Calculated properties

Si3C2Ge (P3m1); rSCAN (remark: doubtful: it includes the strain energy of another functional's geometry); formation energy 0.20 eV per atom
Mo2SeTe3 (P3m1), +1% uniaxial strain along [11-20]; PBE+D3(BJ); volume 23.1 Å³ per atom
Zn3LaSi2 (P6/mmm, No. 191); PET-OMAD-S (machine-learned potential) (remark: without LO-TO splitting); highest zone-center phonon 310 cm⁻¹
FePt2Ni9 (P4/mmm), +2% biaxial strain in the (110) plane; EAM (force field); energy relative to the unstrained cell 8.749 meV/atom; mean in-plane stress, positive in tension 6.049 GPa
Ge5Si (P3m1), -1% biaxial strain in the (0001) plane; PET-MAD-S 1.6 (machine-learned potential) (remark: without LO-TO splitting); highest zone-center phonon 396 cm⁻¹
GaAlO3 (R3c, No. 161), +2.4% biaxial strain in the (0001) plane; DFT (LDA); electron effective mass 0.33 electron masses
fluorite-type cobalt disilicide (Fm-3m, No. 225), -2.25% biaxial strain in the (110) plane, other dimensions held; DFT (PBEsol); lowest optical phonon at the zone centre (negative if imaginary) 362.1 cm⁻¹
CrNiSb (P-62m), -0.5% biaxial strain in the (0001) plane; DFT (PBEsol); lattice constant a 6.413 Å; lattice constant c 3.899 Å; density 8.338 g/cm³; mean distance to the nearest neighbour 2.548 Å; shortest distance from Sb to its first shell of neighbours 2.467 Å; longest distance from Sb to its first shell of neighbours 2.737 Å
indium phosphide, +1.6% uniaxial strain along [001]; Vashishta (force field); volume 25.4 Å³ per atom; vs experiment: unstrained InP (F-43m): volume = 25.41 Å³/atom (diffraction)
ordered Sn0.5Ge0.25Si0.25O2 (Imm2, No. 44), -3.6% biaxial strain in the (001) plane, other dimensions held; DFT (PBE); mean distance to the nearest neighbour 1.844 Å; shortest distance from Si to its first shell of neighbours 1.753 Å; longest distance from Si to its first shell of neighbours 1.885 Å
Zr3PtS8 (R-3m), -1% biaxial strain in the (11-20) plane; DFT (PBE); strain normal to the (11-20) plane 0.533 %
C (Fd-3m); DFT (LDA); shear modulus (Hill average) 550.6 GPa; Young's modulus (Hill average) 1183 GPa; energy relative to the R-3m structure -23.13 meV/atom; Poisson's ratio (Hill average) 0.074; Vickers hardness (empirical estimate) 83.15 GPa; vs experiment: shear modulus = 535.7 GPa (295 K, Voigt-Reuss-Hill average of measured elastic constants), Young's modulus = 1000 GPa (diamond), Poisson's ratio = 0.07 (diamond, CVD), Knoop hardness = 78.45 GPa (diamond, natural)
Ge3HfO8 (Immm, No. 71), +1.5% uniaxial strain along [010]; DFT (PBE); electron effective mass 0.23 electron masses
ScGa2Y3N6 (Cm); DFT (PBEsol) (remark: without LO-TO splitting); highest zone-center phonon 708 cm⁻¹
calcite-type gallium borate; DFT (r2SCAN) (remark: doubtful); hole mass (harmonic mean over directions) 1.379 m_e
NbZrHfVO8 (I-4, No. 82), at 3 GPa; DFT (PBEsol); magnetic moment 0.17 μB per atom